| Formula | Symmetry | System | Method | Remark | Result | measured |
|---|---|---|---|---|---|---|
| V10ZnSn7 | P-31m | - | PBE | - | largest atomic spin magnetic moment 1.010 μ_B | - |
| Mg3FeSi2O8 | Pmc2_1 | uniaxial strain ∥ [010]: +2.25% | revPBE | - | largest atomic spin magnetic moment 3.638 μ_B | - |
| Cr3Co4CuO12 (chromium cobalt copper oxide) | Im-3 | - | PBE+U | - | largest atomic spin magnetic moment 3.000 μ_B | - |
| TiBr2 | Fm-3m | - | HSE06 | - | largest atomic spin magnetic moment 1.747 μ_B | - |
| CoV2P4O14 | P-1 | - | PBE+U | - | largest atomic spin magnetic moment 2.780 μ_B | - |
| Sr4Mn2O7 (strontium manganese oxide) | Cmce | - | r2SCAN | - | largest atomic spin magnetic moment 3.600 μ_B | - |
| cubic CuRh2O4 | - | (001)-plane biaxial strain: +0.5% | revPBE | - | largest atomic spin magnetic moment 0.001 μ_B | unstrained CuRh2O4 (tetragonally distorted spinel, I41/amd): ordered moment = 0.56 μB (powder, for Cu, 4 K, neutron scattering) |
| PFeO3 | P4mm | at 5 GPa | LDA+U | - | largest atomic spin magnetic moment 3.970 μ_B | - |
| CdCoTe2 (cadmium cobalt telluride) | P-4m2 | - | PBE | - | largest atomic spin magnetic moment 1.908 μ_B; directional harmonic mean hole mass ⟨1/m_h*⟩⁻¹ 0.635 m₀ | - |
| Lu4Co7Ge6 (lutetium cobalt germanide) | Im-3m | - | PBE | - | largest atomic spin magnetic moment 0.000 μ_B | - |
| ZrVZn intermetallic | P-62c | - | PBE | - | largest atomic spin magnetic moment 1.940 μ_B | - |
| CrNbO4 (chromium niobium oxide) | I-4m2 | (001)-plane biaxial strain: +3% | LDA+U | - | largest atomic spin magnetic moment 2.833 μ_B | - |
| Cd5MnSe2Te4 | Cm | - | revTPSS | - | largest atomic spin magnetic moment 4.325 μ_B | - |
| Sr2TiMnO6 | P4/mmm | +2% uniaxial strain along [100] | HSE03 | not the ground state | largest atomic spin magnetic moment 2.785 μ_B | - |
| BiMn2SbO6 | R3 | FM spin arrangement | SCAN | - | largest atomic spin magnetic moment 3.817 μ_B | - |
| Pb2CuTeO6 | I4/m | (001)-plane biaxial strain: +2% | PBEsol | - | largest atomic spin magnetic moment 0.596 μ_B; E(ε) − E(0) 5.432 meV atom⁻¹; average in-plane normal stress (+ tensile, − compressive) 3.145 GPa | - |